Computed values

Q: What does PBE give for Al4As3Sb [Pmm2, orthorhombic] (-0.8% (100) biaxial strain)?
A: The distance from Sb to its farthest first-shell neighbor is 2.648 Å and the strain component in the direction normal to (100) is 0.482 %.

Q: What does PBEsol give for PbCdSn2S4 [C2/m] (-2.25% biaxial strain in the (100) plane)?
A: The cell parameter a is 13.59 Å, the b-axis length is 3.959 Å, the c-axis length is 6.915 Å, the mass density is 6.205 g/cm³, the ⟨dNN⟩ is 2.771 Å and the min. Cd–1NN distance is 2.726 Å.

Q: What does PBEsol give for a 2D slab of Mo2S3Se (remark: doubtful)?
A: The ionization energy is 5.59 eV.

Task: estimate the PBEsol result for BCd2LaRu2 [P4/mmm, tetragonal] (+1.5% (001) biaxial strain).
Answer: cell parameter a 4.318 Å, c-axis length 5.855 Å, mass density 8.770 g/cm³, ⟨dNN⟩ 2.458 Å, min. B–1NN distance 2.159 Å and distance from B to its farthest first-shell neighbor 2.159 Å

Q: What does MS2 give for Hf2O8TiZr [Pm, monoclinic] (-2.4% axial strain in the [001] direction)?
A: The theoretical direct band gap is 3.454 eV.

Task: estimate the PBE+U result for Mn2NbO7Sb [Ima2, orthorhombic].
Answer: maximum site-projected spin moment 4.610 μB

Task: estimate the r2SCAN result for cubic perovskite barium germanate [Pm-3m, cubic].
Answer: theoretical band gap 0.00 eV

Task: estimate the SevenNet-0 (machine-learned potential) result for L10 FeNi (+0.8% axial strain in the [001] direction).
Answer: atomic volume 11.3 A^3/atom
Experimentally, unstrained FeNi (P4/mmm) has a volume of 11.49 Å³/atom (diffraction).